Sr2Hf7O16 (R-3, No. 148), ε_biax = -2.25% in the (0001) plane
functional: DFT (PBE)
strain normal to the (0001) plane: 1.756 %

Ti2TaAlRu4 (P4/mmm)
functional: DFT (PBE)
volume: 14.7 Å³ per atom

cubic LaAlO3 (Pm-3m), +1.5% biaxial strain in the (111) plane
functional: DFT (PBE)
hole mass (harmonic mean over directions): 0.933 m_e
energy relative to the unstrained cell: 6.449 meV/atom
mean in-plane stress, positive in tension: 6.209 GPa

HfTiV2O8 (C222, No. 21), ε_biax = -1.5% in the (010) plane
functional: rSCAN
density of states within about 0.4 eV of the Fermi level: 0.399 states/eV per atom
spin polarisation near the Fermi level: 99.62 %
largest spin moment on one atom: 1.056 μB
energy relative to the unstrained cell: 5.029 meV/atom
mean in-plane stress, positive in tension: -4.482 GPa

In4SbAs3 (P-43m)
functional: PBEsol+D3(BJ)
volume: 28.9 Å³ per atom

rocksalt HgTe
functional: DFT (PBEsol)
formation energy: -0.06 eV per atom
measured: HgTe (F-43m): formation enthalpy -33.9 kJ/mol (298 K)

ReMoSSe3 (P3m1, No. 156)
functional: DFT-LDA
remark: doubtful: it includes the strain energy of another functional's geometry
formation energy: -0.51 eV per atom

WTaCSi (R3m, No. 160)
functional: MACE-MPA-0 (machine-learned potential)
formation energy: -0.17 eV per atom

MnFeCoPd (Pmm2), on the lattice of MnFeCoNi
functional: RPBE
density of states within about 0.4 eV of the Fermi level: 1.067 states/eV per atom
largest spin moment on one atom: 2.309 μB

Au2CuSn3 (P-3m1), -2% uniaxial strain along [1-100]
functional: PET-OMat-S (machine-learned potential)
volume: 22.2 Å³ per atom

FeCl2 (C2/m, No. 12), +0.5% strain applied along the [010] axis
functional: rev-vdW-DF2
remark: not the ground state
lattice constant a: 6.206 Å
lattice constant b: 3.460 Å
lattice constant c: 6.123 Å
density: 3.402 g/cm³
mean distance to the nearest neighbour: 2.452 Å
shortest distance from Cl to its first shell of neighbours: 2.452 Å
measured: unstrained FeCl2 (CdCl2 type, R-3m): density 3.16 g/cm³ (artificial material)

CoNiSi (P6_3/mmc, No. 194)
functional: revPBE
net magnetic moment: 0.12 μB per atom

CsCl-type RhMg
functional: SCAN
density of states within about 0.2 eV of the Fermi level: 0.485 states/eV per atom

NiGa2S2Se2 (C2, No. 5)
functional: DFT (PBE)
net magnetic moment: 0.28 μB per atom

Ta2WTiSi4 (Pmm2, No. 25)
functional: DFT (PBEsol)
density of states within about 0.2 eV of the Fermi level: 0.426 states/eV per atom

Hf3Cr3C4 (P3m1, No. 156)
functional: r²SCAN+rVV10
remark: doubtful: it includes the strain energy of another functional's geometry
formation energy: -0.42 eV per atom

HfFe6Si6 (P6/mmm, No. 191)
functional: PW91
remark: not the ground state
net magnetic moment: 0.60 μB per atom

trigonal Mg3Bi2
functional: PET-OMAD-S (machine-learned potential)
elastic constant C44: 15.45 GPa
Poisson's ratio (Hill average): 0.316
longitudinal speed of sound in a polycrystal: 3.196 km/s
transverse speed of sound in a polycrystal: 1.657 km/s
elastic Debye temperature: 182.8 K
measured: longitudinal speed of sound 3.12 km/s (polycrystal, resonant ultrasound spectroscopy), transverse speed of sound 1.522 km/s (polycrystal, resonant ultrasound spectroscopy), Debye temperature 175 K (single crystal, calorimetric, T^3 term of low-temperature heat capacity)

bcc Fe (Im-3m, No. 229)
functional: DFT (r2SCAN)
bulk modulus: 185 GPa
measured: bulk modulus 169.8 GPa (293 K, soft)

α-BeCl2 (Ibam, No. 72), +4.5% strain applied along the [001] axis
functional: r²SCAN+D3(BJ)
hole mass (harmonic mean over directions): 2.555 m_e
energy relative to the unstrained cell: 9.506 meV/atom
uniaxial stress, positive in tension: 3.361 GPa

HfGeO4 (Pmn2_1, No. 31), external pressure of 20 GPa
functional: DFT (r2SCAN)
lattice constant a: 3.009 Å
lattice constant b: 9.087 Å
lattice constant c: 4.433 Å
density: 8.635 g/cm³
mean distance to the nearest neighbour: 1.895 Å
mean distance from the Ge site to its 6 nearest neighbours: 1.882 Å

Cs2MoCl3Br3 (R3m, No. 160)
functional: PET-OMat-S (machine-learned potential)
volume: 35.7 Å³ per atom

SrAl2HfO6 (I-42m)
functional: DFT (PBE)
hole mass (harmonic mean over directions): 0.994 m_e

PdCo3 (Pm-3m, No. 221)
functional: EAM (force field)
longitudinal speed of sound in a polycrystal: 5.134 km/s
transverse speed of sound in a polycrystal: 2.474 km/s
elastic Debye temperature: 359.0 K